{"formula": "AuSnBi", "sg": "F-43m", "xc": "MACE-MPA-0 (machine-learned potential)", "polycrystalline longitudinal elastic wave velocity v_l [km s⁻¹]": 2.481, "isotropic aggregate V_S [km s⁻¹]": 0.767, "Debye temperature (elastic) [K]": 85.64}
{"formula": "monoclinic Sc2SbAsSe6", "sg": "Pm", "xc": "r2SCAN meta-GGA", "polycrystalline longitudinal elastic wave velocity v_l [km s⁻¹]": 3.116, "isotropic aggregate V_S [km s⁻¹]": 1.731, "Debye temperature (elastic) [K]": 192.9}
{"formula": "cubic Zr3YN4", "sg": "Pm-3m", "xc": "PET-OMAD-S (machine-learned potential)", "polycrystalline longitudinal elastic wave velocity v_l [km s⁻¹]": 7.732, "isotropic aggregate V_S [km s⁻¹]": 4.559, "Debye temperature (elastic) [K]": 651.9}
{"formula": "Lu3GaN", "sg": "Pm-3m", "xc": "SevenNet-0 (machine-learned potential)", "polycrystalline longitudinal elastic wave velocity v_l [km s⁻¹]": 3.741, "isotropic aggregate V_S [km s⁻¹]": 1.975, "Debye temperature (elastic) [K]": 243.8}
{"formula": "tetragonal AgLiYBa", "sg": "I4/mmm", "xc": "DFT (PBEsol)", "polycrystalline longitudinal elastic wave velocity v_l [km s⁻¹]": 3.131, "isotropic aggregate V_S [km s⁻¹]": 1.717, "Debye temperature (elastic) [K]": 187.4}
{"formula": "L12 Zn3Nb", "xc": "PET-OMAD-S (machine-learned potential)", "polycrystalline longitudinal elastic wave velocity v_l [km s⁻¹]": 5.268, "isotropic aggregate V_S [km s⁻¹]": 2.935, "Debye temperature (elastic) [K]": 398.3}
{"formula": "tetragonal PtMoTiHf", "sg": "I4/mmm", "xc": "DFT (PBEsol)", "polycrystalline longitudinal elastic wave velocity v_l [km s⁻¹]": 4.589, "isotropic aggregate V_S [km s⁻¹]": 2.179, "Debye temperature (elastic) [K]": 286.8}
{"formula": "orthorhombic Rb4IBr3F4", "sg": "Amm2", "xc": "HISS", "polycrystalline longitudinal elastic wave velocity v_l [km s⁻¹]": 2.643, "isotropic aggregate V_S [km s⁻¹]": 1.282, "Debye temperature (elastic) [K]": 141.2}
{"formula": "Zr3Pd4Bi3As", "sg": "I222", "xc": "DFT (PBEsol)", "polycrystalline longitudinal elastic wave velocity v_l [km s⁻¹]": 4.110, "isotropic aggregate V_S [km s⁻¹]": 2.025, "Debye temperature (elastic) [K]": 238.9}
{"formula": "cubic RhZn7", "sg": "Fm-3m", "xc": "DFT (PBEsol)", "polycrystalline longitudinal elastic wave velocity v_l [km s⁻¹]": 4.623, "isotropic aggregate V_S [km s⁻¹]": 2.264, "Debye temperature (elastic) [K]": 317.7}
{"formula": "rock-salt KBr", "sg": "Fm-3m", "xc": "DFT (PBEsol)", "polycrystalline longitudinal elastic wave velocity v_l [km s⁻¹]": 3.066, "isotropic aggregate V_S [km s⁻¹]": 1.705, "Debye temperature (elastic) [K]": 172.4, "measured": "longitudinal speed of sound = 3.08 km/s (298 K), transverse speed of sound = 1.685 km/s (NaCl structure, polycrystal, derived from elastic constants and density, VRH average), Debye temperature = 174 K (near absolute zero)"}
{"formula": "orthorhombic Ag2ZnMgCs2Se4", "sg": "C222", "xc": "N12", "polycrystalline longitudinal elastic wave velocity v_l [km s⁻¹]": 2.399, "isotropic aggregate V_S [km s⁻¹]": 1.284, "Debye temperature (elastic) [K]": 138.0}
{"formula": "orthorhombic GaIn4AsP4", "sg": "Imm2", "xc": "DFT (PBEsol)", "polycrystalline longitudinal elastic wave velocity v_l [km s⁻¹]": 4.786, "isotropic aggregate V_S [km s⁻¹]": 2.619, "Debye temperature (elastic) [K]": 298.2}
{"formula": "triclinic Zn3MgSi4As8", "sg": "P1", "xc": "DFT (PBEsol)", "polycrystalline longitudinal elastic wave velocity v_l [km s⁻¹]": 5.240, "isotropic aggregate V_S [km s⁻¹]": 2.924, "Debye temperature (elastic) [K]": 346.9}
{"formula": "triclinic MgCaLi2Br5Cl", "sg": "P1", "xc": "DFT (PBEsol)", "polycrystalline longitudinal elastic wave velocity v_l [km s⁻¹]": 3.646, "isotropic aggregate V_S [km s⁻¹]": 1.969, "Debye temperature (elastic) [K]": 225.0}
{"formula": "monoclinic SrBa5S2Se4", "sg": "C2/m", "xc": "DFT (PBEsol)", "polycrystalline longitudinal elastic wave velocity v_l [km s⁻¹]": 3.955, "isotropic aggregate V_S [km s⁻¹]": 2.255, "Debye temperature (elastic) [K]": 232.4}
{"formula": "ScHfAl4", "sg": "F-43m", "xc": "PET-OMat-S (machine-learned potential)", "polycrystalline longitudinal elastic wave velocity v_l [km s⁻¹]": 6.485, "isotropic aggregate V_S [km s⁻¹]": 4.068, "Debye temperature (elastic) [K]": 511.9}
{"formula": "monoclinic AgYCaSrSe4", "sg": "P2/m", "xc": "DFT (PBEsol)", "polycrystalline longitudinal elastic wave velocity v_l [km s⁻¹]": 4.208, "isotropic aggregate V_S [km s⁻¹]": 2.245, "Debye temperature (elastic) [K]": 254.4}
{"formula": "Na2LiAg2AuC6", "sg": "C2", "xc": "HSE06 hybrid DFT", "polycrystalline longitudinal elastic wave velocity v_l [km s⁻¹]": 3.881, "isotropic aggregate V_S [km s⁻¹]": 2.067, "Debye temperature (elastic) [K]": 251.8}
{"formula": "Co2AuCu", "sg": "P4/mmm", "xc": "DFT (PBEsol)", "polycrystalline longitudinal elastic wave velocity v_l [km s⁻¹]": 4.808, "isotropic aggregate V_S [km s⁻¹]": 2.393, "Debye temperature (elastic) [K]": 345.2}
{"formula": "cubic Nb2TaTi", "sg": "F-43m", "xc": "PET-OMat-S (machine-learned potential)", "polycrystalline longitudinal elastic wave velocity v_l [km s⁻¹]": 4.242, "isotropic aggregate V_S [km s⁻¹]": 1.394, "Debye temperature (elastic) [K]": 180.3}
{"formula": "cubic InAgCa2", "sg": "Fm-3m", "xc": "SevenNet-0 (machine-learned potential)", "polycrystalline longitudinal elastic wave velocity v_l [km s⁻¹]": 3.495, "isotropic aggregate V_S [km s⁻¹]": 1.734, "Debye temperature (elastic) [K]": 191.9}
{"formula": "orthorhombic Al2Ga3InN6", "sg": "Pmm2", "xc": "DFT (PBEsol)", "polycrystalline longitudinal elastic wave velocity v_l [km s⁻¹]": 7.527, "isotropic aggregate V_S [km s⁻¹]": 4.211, "Debye temperature (elastic) [K]": 615.4}
{"formula": "monoclinic Mo2TiCN2", "sg": "Cm", "xc": "DFT (PBEsol)", "polycrystalline longitudinal elastic wave velocity v_l [km s⁻¹]": 9.243, "isotropic aggregate V_S [km s⁻¹]": 5.565, "Debye temperature (elastic) [K]": 856.2}
{"formula": "cubic Co4Mg3Si4", "sg": "I-43m", "xc": "MACE-MPA-0 (machine-learned potential)", "polycrystalline longitudinal elastic wave velocity v_l [km s⁻¹]": 6.303, "isotropic aggregate V_S [km s⁻¹]": 2.875, "Debye temperature (elastic) [K]": 392.0}
{"formula": "cubic Au4BaSb", "sg": "F-43m", "xc": "PET-OMat-S (machine-learned potential)", "polycrystalline longitudinal elastic wave velocity v_l [km s⁻¹]": 2.656, "isotropic aggregate V_S [km s⁻¹]": 0.930, "Debye temperature (elastic) [K]": 110.2}
{"formula": "monoclinic HgCd2MgSSe3", "sg": "Pm", "xc": "DFT (PBEsol)", "polycrystalline longitudinal elastic wave velocity v_l [km s⁻¹]": 3.622, "isotropic aggregate V_S [km s⁻¹]": 1.662, "Debye temperature (elastic) [K]": 186.1}
{"formula": "Sr2AuP", "sg": "Fm-3m", "xc": "PET-OMAD-S (machine-learned potential)", "polycrystalline longitudinal elastic wave velocity v_l [km s⁻¹]": 3.655, "isotropic aggregate V_S [km s⁻¹]": 2.101, "Debye temperature (elastic) [K]": 236.6}
{"formula": "cubic MoTiNb2", "sg": "F-43m", "xc": "PET-OMAD-S (machine-learned potential)", "polycrystalline longitudinal elastic wave velocity v_l [km s⁻¹]": 4.758, "isotropic aggregate V_S [km s⁻¹]": 1.755, "Debye temperature (elastic) [K]": 233.2, "measured": "MoTiNb2 (alloy, Im-3m): Debye temperature = 322 K (calorimetric, T^3 term of low-temperature heat capacity)"}
{"formula": "monoclinic GaAl2Zr6N3", "sg": "C2/m", "xc": "HSE06 hybrid DFT", "polycrystalline longitudinal elastic wave velocity v_l [km s⁻¹]": 6.683, "isotropic aggregate V_S [km s⁻¹]": 3.870, "Debye temperature (elastic) [K]": 505.8}
{"formula": "monoclinic Zn4Ru6SiGe", "sg": "C2/m", "xc": "DFT (PBEsol)", "polycrystalline longitudinal elastic wave velocity v_l [km s⁻¹]": 5.672, "isotropic aggregate V_S [km s⁻¹]": 2.838, "Debye temperature (elastic) [K]": 402.0}
{"formula": "monoclinic Al3P2As", "sg": "Cm", "xc": "DFT (PBEsol)", "polycrystalline longitudinal elastic wave velocity v_l [km s⁻¹]": 7.017, "isotropic aggregate V_S [km s⁻¹]": 3.917, "Debye temperature (elastic) [K]": 469.0}